rhombohedral Ge3Si [R3m, no. 160], (0001) plane strained biaxially by -2.25% by LDA (remark: doubtful: the gap is so narrow that the bands may be crossed or inverted) => calculated E_g (direct) 0.602 eV
hexagonal WVSe2Te2 [P-6m2, no. 187], spin-paired calculation by r²SCAN (remark: doubtful: it includes the strain energy of another functional's geometry) => energy relative to the ferromagnetically initialized configuration 213.7 meV per V atom
rhombohedral InGaSe2 [R3m, no. 160], (0001) plane strained biaxially by +3% by PET-OMat-S+D3(BJ) (machine-learned potential) (remark: without LO-TO splitting) => maximum zone-center phonon frequency (no LO-TO splitting) 248 cm⁻¹
tetragonal PbZrO3 [P4mm, no. 99] by GGA-PBEsol => mean atomic volume 14.4 Å³/atom [lab value: PbZrO3 (Pbam): volume = 14.27 Å³/atom (100 K, diffraction)]
Sc3Y2N5 [I4/mmm] by PET-OMAD-S (machine-learned potential) => mean atomic volume 12.5 Å³/atom
rhombohedral NiAg [R-3m, no. 166] by LDA (remark: doubtful) => D(E) averaged from about 0.2 eV below to about 0.2 eV above E_F 0.961 states/eV per atom, electron spin polarization in an energy window around E_F -25.41 %
rhombohedral Bi3SbS3Te3 [R3m, no. 160] by PBE+D3(BJ) (remark: doubtful: the k-points may have missed a band edge, or a crossing of bands) => directionally averaged hole effective mass (harmonic mean) 0.372 m_e
monoclinic Hf2WTiO8 [C2/m, no. 12], (010) plane strained biaxially by -0.8% by GGA-PBEsol (remark: doubtful) => D(E) averaged from about 0.4 eV below to about 0.4 eV above E_F 0.536 states/eV per atom
monoclinic Ta5NbN6 [Cm, no. 8], under 5 GPa by PET-MAD-S 1.6 (machine-learned potential) => mean atomic volume 11.3 Å³/atom
alpha-NaAsF6 by GGA-PBEsol => static k value 3.8
orthorhombic Sn2CSiO8 [Cmmm, no. 65] by GGA-PBE (remark: doubtful: it includes the strain energy of another functional's geometry) => formation enthalpy -1.31 eV/atom
monoclinic Al3P2As [Cm, no. 8] by GGA-PBEsol => mean atomic volume 21.2 Å³/atom
anti-CdI2-type Ti2O [P-3m1], -3% biaxial strain in the (0001) plane by GGA-PBE (remark: without LO-TO splitting) => maximum zone-center phonon frequency (no LO-TO splitting) 498 cm⁻¹
tetragonal TaSiAs [P4/nmm, no. 129] by BLYP => mean atomic volume 17.3 Å³/atom [lab value: volume = 16.03 Å³/atom (diffraction)]
trigonal Re2SSe2Te [P3m1, no. 156] by PBE+D3(BJ) => D(E) averaged from about 0.2 eV below to about 0.2 eV above E_F 0.765 states/eV per atom, electron spin polarization in an energy window around E_F 16.37 %, maximum atom-resolved spin moment 0.254 Bohr magnetons
C54 TiSi2 [Fddd], +2% uniaxial strain along [010], other dimensions held by PET-OMat-S (machine-learned potential) => elastic strain energy 4.157 meV per atom, σ_uniaxial (tensile > 0) 4.646 GPa
kesterite-type Cu2ZnGeSe4, ε_[110] = -3%, uniaxial by GGA-PBEsol => lattice parameter c 11.28 Å, crystal density 5.678 g cm⁻³, mean nearest-neighbour distance 2.382 Å, minimum distance from Zn to its nearest neighbors 2.427 Å, maximum first-shell bond length around zinc 2.435 Å, mean transverse strain ε_trans 0.935 % [lab value: unstrained Cu2ZnGeSe4 (kesterite, I-4): a = 5.603, c = 11.045 Å; unstrained Cu2ZnGeSe4 (tetragonal stannite, I-42m): density = 5.54 g/cm³ (calculated from X-ray cell)]
orthorhombic Y2Re4SiGeC2 [Amm2, no. 38], -3.6% (001) biaxial strain, out-of-plane dimension fixed by MACE-MPA-0 (machine-learned potential) => elastic strain energy 57.19 meV per atom, mean in-plane stress σ_∥ (positive = tensile) -17.76 GPa
tetragonal RbK2Mn2F7 [I4/mmm, no. 139], (001) plane strained biaxially by +0.5% by GGA-PBE (remark: not the ground state) => out-of-plane strain ε_⊥ for the (001) orientation -0.409 %
monoclinic In3SbSe3Te3 [Cm, no. 8] by GGA-PBEsol => formation enthalpy -0.31 eV/atom
Ga6Al2NP7 [Pm], +0.8% biaxial strain in the (100) plane by GGA-PBE => mean atomic volume 19.7 Å³/atom
orthorhombic ZnHgSTe [Pmm2, no. 25] by LDA => mean atomic volume 25.4 Å³/atom
trigonal In3As2Sb [P3m1, no. 156] by PBE+D3 (remark: doubtful: it includes the strain energy of another functional's geometry) => formation enthalpy -0.19 eV/atom
monoclinic LiCuMnO3 [C2/m, no. 12] by PBE+U => unit cell dimension a 5.321 Å, lattice constant b 8.757 Å, lattice parameter c 5.471 Å, β angle of the conventional unit cell 114.7 degrees